rutile hafnium oxide(001) slab, 4.8 Å thick layer by GGA-PBEsol → ionisation energy 4.73 eV
InSbSe3, neutral antisite antimony on the indium sublattice in a sheet, 20-atom supercell by GGA-PBEsol (remark: doubtful) → work function Φ 5.50 eV
1T-hafnium diselenide in #164, 2D sheet, 2-layer slab by PBE0@PBE → ionisation energy 6.26 eV
yellow thallium iodide, 2D sheet, 1 ML by r²SCAN → ionisation energy 5.41 eV; vs experiment: TlI (Cmcm): ionisation energy 5.6 eV (photoelectric emission)
TiOsP in #157 by r²SCAN → a 6.232 Å, unit-cell parameter c 3.715 Å
B6P in R-3m, neutral B-on-P antisite, 28-atom cell, P-rich by MACE-MPA-0 (machine-learned potential) → E_f 1.95 eV
Hf2TiN3(001) slab in #71, 14.2 Å thick layer by GGA-PBE → near-Fermi-level density of states (DOS, window half-width ≈ 0.2 eV) 0.532 states/eV per atom
Ga2InPAs2(100) slab in #119, 6.1 Å thick layer by PET-OMAD-S (machine-learned potential) → surface formation energy 0.67 J/m^2
HfSSe in #156, 2D sheet, 3-layer slab by MS2 → calculated E_g^dir 1.712 eV
carbon (C) in #166, 2D sheet, 1 ML by r²SCAN+rVV10 (remark: doubtful) → work function Φ 4.28 eV; vs experiment: C (graphene, P63/mmc): work function 4.31 eV (monolayer, film, 300 K, scanning Kelvin probe microscopy with gold-calibrated tip)
SnSi2GeO8 in #1, neutral oxygen vacancy (site 2 of 8), 24-atom supercell, referenced to the pure elements by r²SCAN → E_f 3.75 eV
Hf3Zr2S9Se in #8, 2D sheet, 1 ML by rVV10 → calculated band gap 1.03 eV
ordered In0.75Ga0.25P in #215 by PET-OMat-S (machine-learned potential) → V/N 25.0 Å^3/atom
GaAlN2 in P3m1, (11-20) surface, 4.7 Å film by GGA-PBE → E_vac − E_CBM 3.79 eV
WPdGe in #189 by PET-OMat-S (machine-learned potential) → C44 93.16 GPa
Mg2ZnO3 in P-3m1, under +1.2% of biaxial strain in the (0001) plane ({111} on the underlying cubic axes) by DFT-LDA → a 2.998 Å, unit-cell parameter c 7.166 Å
CdHgZn2S4(11-20) slab in #156, 5.9 Å thick layer by GGA-PBE → E_vac − E_CBM 3.94 eV
NiHfO3 in #148, neutral nickel vacancy, 40-atom supercell, referenced to the pure elements by r²SCAN (remark: doubtful: it includes the strain energy of another functional's geometry) → E_f 4.23 eV
yttrium tantalate (YTaO4) in #12, substitutional hafnium impurity at the tantalum site, 16.7% Hf doping by GGA-PBE → a 13.61 Å, b lattice parameter 4.018 Å, unit-cell parameter c 7.179 Å, doped-site bond distance d_avg, averaged over the 6 nearest neighbours 2.089 Å, ΔV_atom/V_atom 1.018 %
L12 Pd3Fe(111) slab in #221, 9.0 Å thick layer by GGA-PBE → average distance from each atom to its closest neighbor 2.639 Å, height difference between the highest and lowest nuclei in the film 6.760 Å, shortest interatomic distance 2.625 Å
1T-tin diselenide, 2D sheet, 2-layer slab by PBE+D3(BJ) → effective mass of electrons 0.31 m_e
EuTe in Fm-3m, (001) surface, 9.6 Å film by MACE-MPA-0 (machine-learned potential) → surface formation energy 0.33 J/m^2
CaIn2Si2 in #99 by GGA-PBEsol → near-Fermi-level density of states (DOS, window half-width ≈ 0.4 eV) 0.191 states/eV per atom
RuCo2 in #164 by GGA-PBEsol (remark: not the ground state; doubtful) → net magnetization 0.87 Bohr magnetons per atom